Calculated properties

formula & symmetry & case & theory & remark & result & measured \\
\hline
Hf3N2O3 & Cmcm & at 6 GPa & GGA-PBE & - & longest distance from Hf to its first shell of neighbours 2.284 Å; change in volume -3.020 % & - \\
Mn2SrAs2 & P-3m1 & - & rev-vdW-DF2 & not the ground state & density of states within about 0.2 eV of the Fermi level 0.740 states/eV per atom; spin polarisation near the Fermi level 1.06 %; largest spin moment on one atom 2.312 μB & Mn2SrAs2 (trigonal CaAl2Si2-type, P-3m1): ordered moment 3.6 μB (for Mn, neutron diffraction) \\
Al3GaCdZnO8 & R3m & -0.75% (0001) biaxial strain & r²SCAN & - & mean electron mass 0.33 m_e & - \\
Sr2NBr & R-3m & - & GGA-PBE & - & static permittivity 15.8 & - \\